First-principles data

V₂GaSn₂ (Cmce, No. 64) by r2SCAN meta-GGA -> elastic shear modulus 69.1 GPa, Young's modulus (Y) 169 GPa, Poisson's coefficient ν 0.22, density 7.62 g/cm3, inverse volume compressibility 100 GPa, universal anisotropy index A^U 0.07
V₄AuAlC₂ (P6̄m2, No. 187) by r2SCAN meta-GGA -> elastic shear modulus 117 GPa, Young's modulus (Y) 293 GPa, Poisson's coefficient ν 0.25, density 7.74 g/cm3, inverse volume compressibility 197 GPa, universal anisotropy index A^U 0.04
TiP-type HfAs by r2SCAN meta-GGA -> elastic shear modulus 72.4 GPa, Young's modulus (Y) 184 GPa, Poisson's coefficient ν 0.27, density 10.6 g/cm3, inverse volume compressibility 135 GPa, universal anisotropy index A^U 1.1
La₂FePt₃Ge₄ (P4̄m2, No. 115) by r2SCAN meta-GGA -> elastic shear modulus 39.0 GPa, Young's modulus (Y) 106 GPa, Poisson's coefficient ν 0.36, density 10.4 g/cm3, inverse volume compressibility 127 GPa, universal anisotropy index A^U 0.99
FeRhPdCu (F-43m) by r2SCAN meta-GGA -> elastic shear modulus 70.0 GPa, Young's modulus (Y) 188 GPa, Poisson's coefficient ν 0.34, density 10.3 g/cm3, inverse volume compressibility 199 GPa, universal anisotropy index A^U 2.7
GeSi₂P₄ (P4̄2m, No. 111) by r2SCAN meta-GGA -> elastic shear modulus 55.8 GPa, Young's modulus (Y) 133 GPa, Poisson's coefficient ν 0.20, density 3.11 g/cm3, inverse volume compressibility 73.0 GPa, universal anisotropy index A^U 0.38
U₄CoGa₁₂ (Im3̄m, No. 229) by r2SCAN meta-GGA -> elastic shear modulus 74.6 GPa, Young's modulus (Y) 179 GPa, Poisson's coefficient ν 0.20, density 9.81 g/cm3, inverse volume compressibility 98.5 GPa, universal anisotropy index A^U 0.05
ZrCoGa₂ (Cmcm, No. 63) by r2SCAN meta-GGA -> elastic shear modulus 77.0 GPa, Young's modulus (Y) 197 GPa, Poisson's coefficient ν 0.28, density 7.92 g/cm3, inverse volume compressibility 149 GPa, universal anisotropy index A^U 0.81
Mg3Pd2Ag3 (P-62m) by r2SCAN meta-GGA -> elastic shear modulus 29.7 GPa, Young's modulus (Y) 80.0 GPa, Poisson's coefficient ν 0.34, density 7.37 g/cm3, inverse volume compressibility 84.0 GPa, universal anisotropy index A^U 0.13
Sc₁₂C₅S (C2/m, No. 12) by r2SCAN meta-GGA -> elastic shear modulus 41.4 GPa, Young's modulus (Y) 106 GPa, Poisson's coefficient ν 0.29, density 3.19 g/cm3, inverse volume compressibility 81.7 GPa, universal anisotropy index A^U 4.1
FeTi₃S₆ (P3̄1c, No. 163) by r2SCAN meta-GGA -> elastic shear modulus 43.1 GPa, Young's modulus (Y) 108 GPa, Poisson's coefficient ν 0.25, density 3.61 g/cm3, inverse volume compressibility 71.9 GPa, universal anisotropy index A^U 0.33
La₂YMg₃Ir₂Pt (Amm2, No. 38) by r2SCAN meta-GGA -> elastic shear modulus 33.1 GPa, Young's modulus (Y) 88.1 GPa, Poisson's coefficient ν 0.33, density 8.54 g/cm3, inverse volume compressibility 85.5 GPa, universal anisotropy index A^U 0.29
ScMg2Ag (I4/mmm) by r2SCAN meta-GGA -> elastic shear modulus 29.4 GPa, Young's modulus (Y) 75.7 GPa, Poisson's coefficient ν 0.29, density 4.05 g/cm3, inverse volume compressibility 58.5 GPa, universal anisotropy index A^U 1.7
InGa₂Al (Pmmm, No. 47) by r2SCAN meta-GGA -> elastic shear modulus 13.4 GPa, Young's modulus (Y) 37.4 GPa, Poisson's coefficient ν 0.39, density 5.91 g/cm3, inverse volume compressibility 56.6 GPa, universal anisotropy index A^U 2.0
C₂H₈Cl₆CuNZr (P2₁/c, No. 14) by r2SCAN+rVV10 -> elastic shear modulus 7.6 GPa, Young's modulus (Y) 19.9 GPa, Poisson's coefficient ν 0.30, density 2.46 g/cm3, inverse volume compressibility 16.1 GPa, universal anisotropy index A^U 1.2
Ca2Cu2Zn3 (C2/m) by r2SCAN meta-GGA -> elastic shear modulus 27.8 GPa, Young's modulus (Y) 72.1 GPa, Poisson's coefficient ν 0.30, density 5.07 g/cm3, inverse volume compressibility 56.3 GPa, universal anisotropy index A^U 1.2
CaSn₂Te₃ (Immm, No. 71) by r2SCAN+rVV10 -> elastic shear modulus 27.0 GPa, Young's modulus (Y) 67.4 GPa, Poisson's coefficient ν 0.25, density 5.69 g/cm3, inverse volume compressibility 44.9 GPa, universal anisotropy index A^U 2.3
NiAuZn (P2₁/m, No. 11) by r2SCAN meta-GGA -> elastic shear modulus 30.0 GPa, Young's modulus (Y) 84.4 GPa, Poisson's coefficient ν 0.41, density 12.8 g/cm3, inverse volume compressibility 149 GPa, universal anisotropy index A^U 5.6
Ti₂MnGe₂ (P4/mbm, No. 127) by r2SCAN meta-GGA -> elastic shear modulus 84.9 GPa, Young's modulus (Y) 207 GPa, Poisson's coefficient ν 0.22, density 6.31 g/cm3, inverse volume compressibility 122 GPa, universal anisotropy index A^U 0.36
Ag3BO3 (R-3c) by r2SCAN meta-GGA -> elastic shear modulus 11.4 GPa, Young's modulus (Y) 32.6 GPa, Poisson's coefficient ν 0.43, density 6.66 g/cm3, inverse volume compressibility 53.1 GPa, universal anisotropy index A^U 8.9
La₅Ge₂Bi (I4/mcm, No. 140) by r2SCAN meta-GGA -> elastic shear modulus 26.3 GPa, Young's modulus (Y) 66.8 GPa, Poisson's coefficient ν 0.27, density 6.83 g/cm3, inverse volume compressibility 47.7 GPa, universal anisotropy index A^U 0.15
galaxite (MnAl₂O₄) by r2SCAN+U -> elastic shear modulus 84.2 GPa, Young's modulus (Y) 221 GPa, Poisson's coefficient ν 0.31, density 4.15 g/cm3, inverse volume compressibility 199 GPa, universal anisotropy index A^U 0.62 [experimental value: shear modulus = 88.7 GPa (single crystal, Brillouin scattering), density = 4.04 g/cm³ (spinel, X-ray density), bulk modulus = 200 GPa (single crystal, Brillouin scattering)]
ScZr₅ (Cm, No. 8) by r2SCAN meta-GGA -> elastic shear modulus 45.5 GPa, Young's modulus (Y) 116 GPa, Poisson's coefficient ν 0.28, density 5.89 g/cm3, inverse volume compressibility 88.2 GPa, universal anisotropy index A^U 0.07
BaF (R3̄m, No. 166) by r2SCAN meta-GGA -> elastic shear modulus 11.8 GPa, Young's modulus (Y) 31.4 GPa, Poisson's coefficient ν 0.33, density 4.29 g/cm3, inverse volume compressibility 31.5 GPa, universal anisotropy index A^U 1.2
SnNb(PO₄)₂ (C2/m, No. 12) by r2SCAN meta-GGA -> elastic shear modulus 35.9 GPa, Young's modulus (Y) 91.9 GPa, Poisson's coefficient ν 0.28, density 4.06 g/cm3, inverse volume compressibility 58.5 GPa, universal anisotropy index A^U 1.3
Sm₃NS₃ (Pnma, No. 62) by r2SCAN meta-GGA -> elastic shear modulus 34.8 GPa, Young's modulus (Y) 88.9 GPa, Poisson's coefficient ν 0.28, density 5.96 g/cm3, inverse volume compressibility 64.1 GPa, universal anisotropy index A^U 0.34
ZrNb₂P (Cmcm, No. 63) by r2SCAN meta-GGA -> elastic shear modulus 95.4 GPa, Young's modulus (Y) 242 GPa, Poisson's coefficient ν 0.27, density 7.22 g/cm3, inverse volume compressibility 172 GPa, universal anisotropy index A^U 0.07
La2AgS4 (P21/c) by r2SCAN meta-GGA -> elastic shear modulus 25.9 GPa, Young's modulus (Y) 68.8 GPa, Poisson's coefficient ν 0.33, density 5.24 g/cm3, inverse volume compressibility 66.5 GPa, universal anisotropy index A^U 0.46
Mn₂Al (I4/mmm, No. 139) by r2SCAN meta-GGA -> elastic shear modulus 76.3 GPa, Young's modulus (Y) 177 GPa, Poisson's coefficient ν 0.16, density 5.61 g/cm3, inverse volume compressibility 86.5 GPa, universal anisotropy index A^U 0.84
HfNb₃Al₂C₂ (P3m1, No. 156) by r2SCAN meta-GGA -> elastic shear modulus 121 GPa, Young's modulus (Y) 294 GPa, Poisson's coefficient ν 0.22, density 7.42 g/cm3, inverse volume compressibility 175 GPa, universal anisotropy index A^U 0.09
Ta₄GaP (P4/mcc, No. 124) by r2SCAN meta-GGA -> elastic shear modulus 108 GPa, Young's modulus (Y) 278 GPa, Poisson's coefficient ν 0.29, density 14.2 g/cm3, inverse volume compressibility 218 GPa, universal anisotropy index A^U 0.09
LiNbO3-type PbZnO₃ (R3c, No. 161) by r2SCAN meta-GGA -> elastic shear modulus 57.6 GPa, Young's modulus (Y) 153 GPa, Poisson's coefficient ν 0.33, density 8.72 g/cm3, inverse volume compressibility 146 GPa, universal anisotropy index A^U 0.15